Simulation summary

[HISS] HfRhZr2 (P4/mmm): volume = 20 Å³/atom
[r2SCAN] MoV (Pm-3m): lattice constant a = 3.057 Å, density = 8.538 g/cm³, mean distance to the nearest neighbour = 2.647 Å
[r2SCAN] Al3Ga2Sb5 (C2): volume = 29 Å³/atom
[PBEsol] FeV (Pm-3m): volume = 11 Å³/atom; vs measured: volume = 12.32 Å³/atom (diffraction)
[HISS+SOC] TiTaW2 (F-43m): density of states within about 0.2 eV of the Fermi level = 0.901 states/eV per atom, mean Fermi velocity = 5.560 10⁵ m/s
[HSE06] Li3TaTe4 (P-43m): energy of formation = -0.8 eV/atom
[HSE06] AgAlTe2 (Pmn2_1): energy of formation = -0.4 eV/atom
[rVV10] Pt2S8Se2Sn3 (P3m1), -1.5% uniaxial strain along [11-20]: volume = 22 Å³/atom
[PBEsol] BaSrTe2 (R-3m) (remark: without LO-TO splitting): top optical phonon = 134 cm-1
[rVV10] Cu3O4Zn (Pm-3m): bulk modulus = 173 GPa
[PET-OMat-S (machine-learned potential)] C5MoSi3Ti (P3m1): bulk modulus = 186 GPa
[r2SCAN] HfMoC2 (P63/mmc): energy of formation = -0.7 eV/atom